Computed values

Within PET-OMAD-S (machine-learned potential), InCN2 (P63/mmc) is found to have a volume of 14.3 Å³ per atom.
Ba2CaMoO6 (I4/m) was studied in PBE, where its volume equals 15.1 Å³ per atom. When Ba2CaMoO6 (Fm-3m) is measured, the volume is 14.71 Å³/atom (diffraction).
HgPbSSe (Pmm2) was studied in PBEsol, where its volume equals 31.7 Å³ per atom.
Within PBE, ZrNbCN (R3m) (at 2.5 GPa) is found to have a volume of 11.7 Å³ per atom.
Within PBEsol, Ag (R-3m) (-3% uniaxial strain along [1-100]) is found to have a volume of 16.5 Å³ per atom. Experimentally, unstrained Ag (Fm-3m) has a volume of 16.87 Å³/atom (diffraction).
Ni2BaGeAs (C2/m) (+1% [010] uniaxial strain) was studied in SevenNet-0 (machine-learned potential), where its volume equals 20.3 Å³ per atom.
NaTaS3 (R3m) (at 2 GPa) was studied in r2SCAN, where its volume equals 22.3 Å³ per atom.
Within Stillinger-Weber (force field), Hg3CdTe4 (P-4m2) is found to have a volume of 33.8 Å³ per atom.